First-principles data

According to DFT-HSE06, Ca2CuO2Cl2 in I4/mmm has a largest atom-resolved magnetic moment of 0.67 μB and a magnetisation μ0M of 0.00 T. Experimentally, it has an ordered moment of 0.25 μB (for Cu, neutron diffraction).
At the DFT-r2SCAN level, Ba5PtGa5 in P-6m2 shows a largest atom-resolved magnetic moment of 0.07 μB, a magnetisation μ0M of 0.03 T and a magnitude of the spin polarization at the Fermi level of 24 %.
According to DFT-r2SCAN, ThMn2Ge2 in I4/mmm has a largest atom-resolved magnetic moment of 3.60 μB, a magnetisation μ0M of 0.00 T, a magnitude of the spin polarization at the Fermi level of 0.0 % and a magnetic energy difference ΔE = E_other − EFM (lowest-energy other order) of -134.8 meV per magnetic atom. Experimentally, ThMn2Ge2 (phase not stated) has an ordered moment of 1.8 μB (for Mn, 80 K, approximate, common to the compound series, neutron diffraction).
According to r2SCAN+U, CaFe2O4 in P21/m has a largest atom-resolved magnetic moment of 4.00 μB, a magnetisation μ0M of 0.00 T and a magnetic energy difference ΔE = E_other − EFM (lowest-energy other order) of -1 meV per magnetic atom. Experiment gives CaFe2O4 (Pnma) an ordered moment of 4 μB (for Fe, 4.2 K).